Calculated properties

* As2 Ga5 P3 [Cm], Te atom occupying an As lattice site (site 2 of 2), 1 in every 6 substituted: r2SCAN+D3(BJ)-ATM theoretical width of the largest electronic gap close to E_F 1.621 eV, theoretical HOMO-LUMO gap 0.000 eV [lab value: undoped GaAs0.4P0.6 (alloy, F-43m): band gap 2.1 eV (300 K)]
* Ge2 Si5 Sn1 [Amm2], C atom occupying a Sn lattice site, 1 in every 4 substituted: HISS+SOC theoretical width of the largest electronic gap close to E_F 1.017 eV, theoretical HOMO-LUMO gap 1.017 eV
* Cl1 H2 La1, 2D slab: HSE theoretical width of the largest electronic gap close to E_F 3.163 eV, theoretical HOMO-LUMO gap 3.163 eV
* LuBi2O4At [P4/mmm], Pb substituting for Bi, 1 in 8: DD-r2SCANH theoretical width of the largest electronic gap close to E_F 1.474 eV, theoretical HOMO-LUMO gap 0.000 eV